{"formula": "ThCu2Ga3 intermetallic", "sg": "P6/mmm", "xc": "r2SCAN meta-GGA", "bulk modulus [GPa]": 115}
{"formula": "Ca2GeN2", "sg": "P42/mbc", "xc": "r2SCAN meta-GGA", "bulk modulus [GPa]": 86}
{"formula": "RbGaGeAs4", "sg": "Pnma", "xc": "r²SCAN+rVV10", "bulk modulus [GPa]": 29}
{"formula": "manganese gallium molybdenum oxide (MnGa7Mo8O32)", "sg": "Fmm2", "xc": "r²SCAN+U", "bulk modulus [GPa]": 217}
{"formula": "half-Heusler HfCoBi", "xc": "r²SCAN+rVV10", "bulk modulus [GPa]": 141}
{"formula": "yttrium magnesium oxide (Y2MgO)", "sg": "R-3m", "xc": "r2SCAN meta-GGA", "bulk modulus [GPa]": 65}
{"formula": "Ba7Cu24CoO32", "sg": "Fmm2", "xc": "r²SCAN+U", "bulk modulus [GPa]": 83}
{"formula": "Ta3W2Mo4 intermetallic", "sg": "P-3m1", "xc": "r²SCAN+rVV10", "bulk modulus [GPa]": 268}
{"formula": "β-Rh2As", "xc": "DFT (PBEsol)", "bulk modulus [GPa]": 217}
{"formula": "zirconium ruthenium antimonide (Zr5RuSb3)", "sg": "P63/mcm", "xc": "DFT (PBEsol)", "bulk modulus [GPa]": 123}
{"formula": "Ba2Cd2(PO4)2(SeO3)", "sg": "P21/c", "xc": "r2SCAN meta-GGA", "bulk modulus [GPa]": 45}
{"formula": "KMgCl3", "sg": "Pnma", "xc": "r²SCAN+rVV10", "bulk modulus [GPa]": 37}
{"formula": "monoclinic InGaO3", "sg": "C2/m", "xc": "r2SCAN meta-GGA", "bulk modulus [GPa]": 153}
{"formula": "defect chalcopyrite ZnGa2Se4", "xc": "r²SCAN+rVV10", "bulk modulus [GPa]": 47, "experiment": "ZnGa2Se4 (defect stannite, I-42m): bulk modulus = 47 GPa (powder, 300 K, high-pressure X-ray diffraction)"}
{"formula": "silver cadmium indium sulfide (AgCdInS3)", "sg": "Pna21", "xc": "r2SCAN meta-GGA", "bulk modulus [GPa]": 59}
{"formula": "barium mercury oxide (Ba3Hg2O)", "sg": "Cmcm", "xc": "r²SCAN+rVV10", "bulk modulus [GPa]": 28}
{"formula": "cesium dysprosium cadmium selenide (CsDyCdSe3)", "sg": "Cmcm", "xc": "r²SCAN+rVV10", "bulk modulus [GPa]": 28}
{"formula": "lead tin oxide (Pb2SnO6)", "sg": "C2/c", "xc": "r2SCAN meta-GGA", "bulk modulus [GPa]": 124}
{"formula": "MnGe2Se4", "sg": "C2/m", "xc": "r²SCAN+rVV10", "bulk modulus [GPa]": 29}
{"formula": "mercury zinc oxide (Hg2ZnO3)", "sg": "Cmc21", "xc": "r2SCAN meta-GGA", "bulk modulus [GPa]": 109}
{"formula": "Y6Ag5Tl intermetallic", "sg": "Cmmm", "xc": "r2SCAN meta-GGA", "bulk modulus [GPa]": 71}
{"formula": "Cd4TeSe3", "sg": "Pmm2", "xc": "r²SCAN+rVV10", "bulk modulus [GPa]": 51}
{"formula": "Er2WO6", "sg": "P2/c", "xc": "r2SCAN meta-GGA", "bulk modulus [GPa]": 178}
{"formula": "palladium boride (Pd13B2)", "sg": "P-1", "xc": "r2SCAN meta-GGA", "bulk modulus [GPa]": 174}
{"formula": "Ca8Bi5As", "sg": "I-4", "xc": "r²SCAN+rVV10", "bulk modulus [GPa]": 40}
{"formula": "PdGa2 intermetallic", "sg": "Fm-3m", "xc": "r2SCAN meta-GGA", "bulk modulus [GPa]": 111}
{"formula": "copper niobium oxide (Cu3Nb2O8)", "sg": "P-1", "xc": "DFT (PBEsol)", "bulk modulus [GPa]": 112}
{"formula": "Y5ScN6", "sg": "C2/m", "xc": "r²SCAN+rVV10", "bulk modulus [GPa]": 178}
{"formula": "Cu2ZnSnSe3S", "sg": "P1", "xc": "r2SCAN meta-GGA", "bulk modulus [GPa]": 67}
{"formula": "Zr6RuBi2 intermetallic", "sg": "P-62m", "xc": "r2SCAN meta-GGA", "bulk modulus [GPa]": 113}
{"formula": "Rb2GeTeO6", "sg": "Imma", "xc": "r2SCAN meta-GGA", "bulk modulus [GPa]": 129}
{"formula": "cerium rhodium silicide (Ce4Rh12Si)", "sg": "Im-3m", "xc": "r2SCAN meta-GGA", "bulk modulus [GPa]": 184}